DFT results

DFT-r2SCAN predicts that In3Ga3PAs5 in Pmm2 has an electron effective mass m* of 0.04 m0.
In experiments on unstrained As2Te3 (alpha, monoclinic, C2/m), the highest zone-centre phonon is 200 cm⁻¹ (powder, 300 K, Raman spectroscopy). rVV10 predicts that α-As₂Te₃ (-4.5% strain along the [001] axis, no transverse cell relaxation) (remark: without LO-TO splitting) has an ω_max(Γ) of 182 cm^-1.
DFT-PBEsol predicts that AlMg₂NaTe₄ in I4̄2m has a hole effective mass m_h* harmonically averaged over directions of 0.433 m0, a VRH shear modulus G of 8.82 GPa, an E_Hill of 24.17 GPa, an elastic tensor component C11 of 46.95 GPa and an elastic tensor component C12 of 27.53 GPa.
DFT-r2SCAN predicts that Zn₂Ag₃Ca in P6/mmm has a density of states N(E) averaged over approximately E_F ± 0.2 eV of 0.315 states/eV per atom, a polarization-averaged intraband plasma energy of 6.714 eV, a ħω_p,ab of 5.707 eV, a Drude plasma frequency for light polarized along c of 8.372 eV, a ⟨ρλ⟩ (orientational average) of 11.82 10⁻¹⁶ Ω m² and a ρ_0λ within the basal plane of 15.16 10⁻¹⁶ Ω m².
optPBE-vdW gives ZrLiRb₂OF₅ in I4mm an E_form of -3.4 eV atom⁻¹.
SCAN+rVV10 predicts that AuLaAs in I4₁md has a volume per atom of 23 Å^3/atom.
PET-MAD-S 1.6 (machine-learned potential) predicts that Al₂Cu₂MgBa in P3̄m1 has a minimum optical phonon frequency ω_min at the Γ point (imaginary modes negative) of 73.08 cm^-1.
DFT-r2SCAN gives Ti₂Te in I4/mmm a phonon-induced electrical resistivity parallel to the basal plane at 300 K of 23.08 μΩ cm, a phonon resistivity ρ_ph parallel to c at T = 300 K of 17.84 μΩ cm, an electron-phonon interaction constant lambda of 0.342 and a mean free path l_e of conduction electrons at 300 K of 5.923 nm.
Experiment gives GeO2 (P3121) a volume of 13.53 Å³/atom (diffraction). PET-MAD-S 1.6 (machine-learned potential) predicts that quartz-type GeO₂ has a volume per atom of 14 Å^3/atom.
Measurements on ZnGeP2 (I-42d) find a volume of 20.05 Å³/atom (diffraction). PET-OMat-S (machine-learned potential) predicts that chalcopyrite ZnGeP₂ has a volume per atom of 20 Å^3/atom.
HISS predicts that CoFe₂ in I4/mmm (at 16 gigapascals) has a theoretical band gap of 0.0 eV.
DFT-PBEsol predicts that ZnSiAsSb in Cc (remark: doubtful) has an electron effective mass m* of 0.05 m0.
evGW@r²SCAN gives InSc₃N₄ in Pm3̄m (at 3 gigapascals) a theoretical minimum direct band gap of 1.562 eV.
DFT-r2SCAN predicts that CdSn₂S₂Se in P3m1 has a theoretical density of 5.645 g/cm³, an average nearest-neighbor distance of 2.827 angstrom, a cell length a of 4.096 angstrom, a c-axis lattice parameter of 9.981 angstrom and a mean distance between the tin site and the 6 closest atoms of 2.932 angstrom.
DFT-PBEsol predicts that BaSnS2 in P21/m has a hole effective mass m_h* harmonically averaged over directions of 0.364 m0, a VRH shear modulus G of 15.17 GPa, an E_Hill of 39.70 GPa, a Poisson's ratio from the Hill-averaged bulk and shear moduli of 0.308 and a v_L (polycrystal) of 3.411 km s⁻¹.
DFT-r2SCAN predicts that Ga₂ZnSTe₃ in P1 has an E_form of -0.6 eV atom⁻¹.
DD-RSH-CAM predicts that GaIn₂ScN₄ in C2/m (-1.5% biaxial strain parallel to (010)) has a theoretical band gap of 2.1 eV.
PET-OMat-S+D3(BJ) (machine-learned potential) gives Al₃PAs₂ in I4̄m2 (+1.6% biaxial strain parallel to (110)) (remark: without LO-TO splitting) an ω_max(Γ) of 429 cm^-1.
PET-OMat-S (machine-learned potential) predicts that Nb6RhGa in Pm-3 (remark: without LO-TO splitting) has an ω_max(Γ) of 266 cm^-1.
DFT-r2SCAN predicts that GaNi₄Nb in C2/m (+2% (010) biaxial strain, out-of-plane dimension fixed) has an average nearest-neighbor distance of 2.553 angstrom, a shortest Ni–X distance (X in the first shell) of 2.545 angstrom and a maximum distance from Ni to its first-shell neighbors of 2.779 angstrom.
PET-OMat-S (machine-learned potential) predicts that CdSnZn2Te4 in C2/m (+2% biaxial strain in the (010) plane) has a minimum optical phonon frequency ω_min at the Γ point (imaginary modes negative) of -40.75 cm^-1.
DFT-PBEsol predicts that MoZr in P4/nmm has a phonon-induced electrical resistivity parallel to the basal plane at 300 K of 18.22 μΩ cm, a phonon resistivity ρ_ph parallel to c at T = 300 K of 27.99 μΩ cm, an electron-phonon interaction constant lambda of 0.586 and a mean free path l_e of conduction electrons at 300 K of 4.632 nm.
PET-MAD-S 1.6 (machine-learned potential) predicts that Sr₃S₂Se in P3̄m1 has a volume per atom of 29 Å^3/atom.
DFT (LDA) gives Zn₃MgS₄ in P4̄3m a static dielectric constant of 8.